We ran GGA-PBEsol on hexagonal HfN (P6_3/mmc) (-1.5% equibiaxial strain in (0001)) (remark: doubtful: the k-mesh, or the interpolation on it, may be too coarse) and found that its density of states N(E) averaged over approximately E_F ± 0.2 eV is 0.265 states/eV per atom and its Fermi-surface average of v_F is 5.462 10⁵ m/s.

We ran rSCAN on orthorhombic BiKO6Ru2 (Imm2) (ε = -4.5% along [001], all other strain components zero) and found that its density of states N(E) averaged over approximately E_F ± 0.2 eV is 0.262 states/eV per atom, its DOS spin polarization near E_F is -96.41 % and its largest atomic spin magnetic moment is 1.402 Bohr magnetons.

When KNa3Ga6 (I4mm) (at 4.5 GPa) is calculated with AM05, the density of states N(E) averaged over approximately E_F ± 0.2 eV is 0.061 states/eV per atom.

When trigonal Al3CuPt (P3m1) (+2% biaxial (0001) strain at constant perpendicular cell length) is calculated with AM05, the density of states N(E) averaged over approximately E_F ± 0.2 eV is 0.191 states/eV per atom, the ΔE vs. the undeformed cell is 11.48 meV atom⁻¹ and the average in-plane stress (tensile positive) is 5.776 GPa.

When tetragonal CoO4Y2 (I4/mmm) (pressure: 4 GPa) is calculated with PW91, the density of states N(E) averaged over approximately E_F ± 0.2 eV is 0.376 states/eV per atom, the DOS spin polarization near E_F is -73.65 % and the largest atomic spin magnetic moment is 1.164 Bohr magnetons.

When rhombohedral PbZn5 (R32) is calculated with LDA, the density of states N(E) averaged over approximately E_F ± 0.2 eV is 0.272 states/eV per atom.

We ran WC on rhombohedral BiSbSe4Sn (R3m) (+2% [0001] uniaxial strain) and found that its density of states N(E) averaged over approximately E_F ± 0.2 eV is 0.406 states/eV per atom.

We ran rev-vdW-DF2 on monoclinic N5NbTi2Zr2 (C2/m) (-3% equibiaxial strain in (001)) and found that its density of states N(E) averaged over approximately E_F ± 0.2 eV is 0.380 states/eV per atom, its ΔE vs. the undeformed cell is 33.83 meV atom⁻¹ and its average in-plane stress (tensile positive) is -17.38 GPa.

We ran GGA-PBEsol on TaWGe2Si2 (C2/m) (+3% biaxial strain in the (010) plane, other dimensions held) (remark: doubtful: the k-mesh, or the interpolation on it, may be too coarse) and found that its density of states N(E) averaged over approximately E_F ± 0.2 eV is 0.292 states/eV per atom.

When rhombohedral C3Ge2Pb3Sn2 (R3m) is calculated with r²SCAN, the density of states N(E) averaged over approximately E_F ± 0.2 eV is 0.217 states/eV per atom.

We ran PW91 on rhombohedral CdMn4S5 (R-3m) (+1.5% equibiaxial strain in (0001)) and found that its density of states N(E) averaged over approximately E_F ± 0.2 eV is 0.449 states/eV per atom, its DOS spin polarization near E_F is -9.27 % and its largest atomic spin magnetic moment is 4.281 Bohr magnetons.

When fluorite-type PtGa2 (Fm-3m) is calculated with GGA-PBE, the density of states N(E) averaged over approximately E_F ± 0.2 eV is 0.425 states/eV per atom, the Fermi-surface average of v_F is 9.738 10⁵ m/s, the Hill-averaged shear modulus G_H is 21.67 GPa, the modulus of elasticity (Hill average) is 61.00 GPa, the elastic stiffness coefficient c11 is 130.2 GPa and the elastic stiffness coefficient c12 is 99.42 GPa.

We ran SCAN on monoclinic CN2Nb4Ta2 (C2) (+1% [001] uniaxial strain) and found that its density of states N(E) averaged over approximately E_F ± 0.2 eV is 0.308 states/eV per atom.

We ran GGA-PBEsol on ScCdGe (P63mc) (on the lattice of ScAuGe) and found that its density of states N(E) averaged over approximately E_F ± 0.2 eV is 0.533 states/eV per atom.

When CoSe (P63/mmc) (+0.5% uniaxial strain along [0001]) is calculated with LDA, the density of states N(E) averaged over approximately E_F ± 0.2 eV is 0.939 states/eV per atom.

When tetragonal Ba2FeNbO6 (P4/mmm) (initial structure: P4/mmm) is calculated with LDA (remark: not the ground state), the density of states N(E) averaged over approximately E_F ± 0.2 eV is 0.262 states/eV per atom, the DOS spin polarization near E_F is -43.20 % and the largest atomic spin magnetic moment is 3.198 Bohr magnetons.

We ran GGA-PBE on hexagonal Cu4Ge2Zr3 (P-62m) (+1% [1-100] uniaxial strain) and found that its density of states N(E) averaged over approximately E_F ± 0.2 eV is 0.376 states/eV per atom.

When AlVO2Se2 (P-6m2) (at 2 GPa) is calculated with PBE+D3(BJ) (remark: doubtful), the density of states N(E) averaged over approximately E_F ± 0.2 eV is 0.524 states/eV per atom and the DOS spin polarization near E_F is -31.00 %.

When hexagonal La2N4NbTa (P-6m2) (at the lattice parameters of Sc2TaNbN4) is calculated with TPSS, the density of states N(E) averaged over approximately E_F ± 0.2 eV is 0.082 states/eV per atom.

We ran revPBE on hexagonal GePd2 (P6_3/mmc) (pressure: 6 GPa) and found that its density of states N(E) averaged over approximately E_F ± 0.2 eV is 0.520 states/eV per atom.

When orthorhombic LaLiP2Pb (Pmmm) is calculated with WC, the density of states N(E) averaged over approximately E_F ± 0.2 eV is 0.286 states/eV per atom.

We ran LAK on Mn2AlP (P21) and found that its density of states N(E) averaged over approximately E_F ± 0.2 eV is 0.382 states/eV per atom, its DOS spin polarization near E_F is -44.64 % and its largest atomic spin magnetic moment is 2.466 Bohr magnetons.

We ran LDA on an ultrathin sheet of GeInSbTe4 and found that its density of states N(E) averaged over approximately E_F ± 0.2 eV is 0.379 states/eV per atom.

We ran r²SCAN+D3(BJ) on NbWS4 (Cm) (-1% biaxial strain in the (100) plane) and found that its density of states N(E) averaged over approximately E_F ± 0.2 eV is 0.413 states/eV per atom, its ΔE vs. the undeformed cell is 3.569 meV atom⁻¹ and its average in-plane stress (tensile positive) is -2.914 GPa.

We ran GGA-PBE on FeVO4 (Cmmm) (at 15 GPa) and found that its density of states N(E) averaged over approximately E_F ± 0.2 eV is 0.627 states/eV per atom, its DOS spin polarization near E_F is -69.53 % and its largest atomic spin magnetic moment is 1.411 Bohr magnetons. When FeVO4 (P-1) at ambient pressure is measured, the ordered moment is 4.51 μB (for Fe, the largest of three sites, along the ellipse's major axis, at 2 K, by neutron diffraction).

When orthorhombic As2CoMn (Pmn2_1) (pressure: 12 GPa) is calculated with LAK, the density of states N(E) averaged over approximately E_F ± 0.2 eV is 0.660 states/eV per atom, the DOS spin polarization near E_F is -35.85 % and the largest atomic spin magnetic moment is 2.891 Bohr magnetons.

We ran PBE+D3(BJ) on Bi2Se3 (Immm) (remark: doubtful) and found that its density of states N(E) averaged over approximately E_F ± 0.2 eV is 0.562 states/eV per atom.

We ran MS2 on trigonal C3TaWZr (P3m1) and found that its density of states N(E) averaged over approximately E_F ± 0.2 eV is 0.334 states/eV per atom.

When AgIn2Sn2 (I4/mmm) (-1% uniaxial strain along [110]) is calculated with LDA, the density of states N(E) averaged over approximately E_F ± 0.2 eV is 0.400 states/eV per atom.

When TiNbCo6 (P4/mmm) (+1.5% biaxial strain in the (001) plane) is calculated with LAK, the density of states N(E) averaged over approximately E_F ± 0.2 eV is 0.614 states/eV per atom.

We ran optB88-vdW on cubic HgLuSn (F-43m) and found that its density of states N(E) averaged over approximately E_F ± 0.2 eV is 0.625 states/eV per atom and its Fermi-surface average of v_F is 5.864 10⁵ m/s.

We ran r²SCAN on TaVC2 (P4/mmm) (on the lattice of TaNbC2) and found that its density of states N(E) averaged over approximately E_F ± 0.2 eV is 0.547 states/eV per atom and its Fermi-surface average of v_F is 4.931 10⁵ m/s.